Calculated properties

Q: What does HSE06+D3(BJ) give for ZrSn2S4Se2 (Cm) (+1.5% biaxial strain in the (010) plane)?
A: The volume is 23.5 Å³/atom.

Task: estimate the r²SCAN+SOC result for orthorhombic tungsten vanadium carbide (WV3C4) (Pmm2).
Answer: volume 9.5 Å³/atom

Task: estimate the r²SCAN+D3(BJ) result for rhombohedral Zn4CdO2Te3 (R3m).
Answer: volume 22.0 Å³/atom

Q: What does DFT (PBEsol) give for hexagonal intermetallic SrPt2Zn3 (P6/mmm)?
A: The volume is 17.9 Å³/atom.

When RuAl (Pm-3m) is measured, the volume is 13.39 Å³/atom (diffraction).
Q: What does PET-OMAD-S (machine-learned potential) give for rhombohedral ruthenium aluminide (R-3m)?
A: The volume is 13.2 Å³/atom.

Task: estimate the HSE06 hybrid DFT result for rhombohedral Ga4InP3As2 (R3m) (+1.5% [11-20] uniaxial strain).
Answer: volume 22.6 Å³/atom

Task: estimate the r2SCAN meta-GGA result for monoclinic Pb5SrSi2Cl4 (C2/m).
Answer: volume 31.2 Å³/atom

Q: What does OFR2 give for tetragonal intermetallic NaRbAu2 (P4/mmm)?
A: The volume is 26.1 Å³/atom.

Q: What does rSCAN give for rhombohedral rubidium bismuth telluride (RbBiTe2) (R-3m)?
A: The volume is 39.3 Å³/atom.

Task: estimate the r²SCAN+rVV10 result for PdPtTe2O6 (P-1).
Answer: volume 15.3 Å³/atom

Measurements on BeO (P63mc) at ambient pressure find a volume of 6.90 Å³/atom (diffraction).
Q: What does r2SCAN meta-GGA give for zincblende beryllium oxide (under 8 GPa)?
A: The volume is 6.6 Å³/atom.

Task: estimate the HSE06 hybrid DFT result for orthorhombic intermetallic BaPtInSn2 (Imm2).
Answer: volume 27.0 Å³/atom

Task: estimate the DFT (PBEsol) result for Rb2ZrCl2I4 (C2/m) (+0.5% biaxial strain in the (001) plane).
Answer: volume 37.0 Å³/atom

Task: estimate the HSE06+D3(BJ) result for In3Te4 (R-3m) (-0.75% uniaxial strain along [1-100]).
Answer: volume 29.0 Å³/atom

Q: What does r²SCAN+rVV10 give for monoclinic ScLaNa2SeS3 (Pm) (ε_biax = +2% in the (010) plane)?
A: The volume is 23.9 Å³/atom.

Experimentally, MnSe2 (Pa-3) has a volume of 22.02 Å³/atom (diffraction).
Q: What does r²SCAN+rVV10 give for 1T-manganese diselenide?
A: The volume is 20.9 Å³/atom.